Computed values

[TASK] Ba2SnTe3 (P-3m1, trigonal), V_Te⁰ (next to 6 Ba), supercell size: 24 atoms: computed max. energy gap near EF = 1.882 eV, computed occupied-unoccupied gap = 0.144 eV
[DSH] monoclinic InVO4 (C2/m, monoclinic), Nb_In (site 2 of 2), 1 of 4 replaced (remark: doubtful): computed max. energy gap near EF = 3.728 eV
[GW (G₀W₀@r2SCAN)] AgAlO2 (P63/mmc), Cu substituting for Ag, 1 in 8: computed max. energy gap near EF = 2.540 eV, computed occupied-unoccupied gap = 2.540 eV [experiment: undoped AgAlO2 (Pna21): band gap 2.95 eV (powder)]
[OFR2] InGa7As8 (Pm, monoclinic): computed max. energy gap near EF = 0.354 eV, computed occupied-unoccupied gap = 0.354 eV
[HSE06 hybrid DFT] Mg2ZnWO6 (R3, rhombohedral), Ga_Mg (site 2 of 2), 1 of 8 replaced: computed max. energy gap near EF = 3.694 eV, computed occupied-unoccupied gap = 0.371 eV, total spin magnetic moment of the cell = 1 Bohr magnetons, largest single-site spin moment (m_max) = 0.166 Bohr magnetons
[r2SCAN+D3(BJ)] MgAg2GeS4 (Pmn21, orthorhombic), Sn_Ge, 1 of 4 replaced: computed max. energy gap near EF = 1.466 eV, computed occupied-unoccupied gap = 1.466 eV
[HSE06 hybrid DFT] hexagonal diamond Si, vanadium at a substitutional site, 1 of 36 replaced (remark: doubtful: the moment doesn't fit the electron count, so bands are partly filled on this k-mesh): computed max. energy gap near EF = 0.831 eV, computed occupied-unoccupied gap = 0.000 eV, total spin magnetic moment of the cell = 2.515 Bohr magnetons, largest single-site spin moment (m_max) = 2.232 Bohr magnetons [experiment: undoped Si (4-layer polytype, P63/mmc): band gap 1.2 eV (optical transmission)]
[HSE06 hybrid DFT] Cs2AgVS4 (Fddd, orthorhombic): computed max. energy gap near EF = 2.458 eV, computed occupied-unoccupied gap = 2.458 eV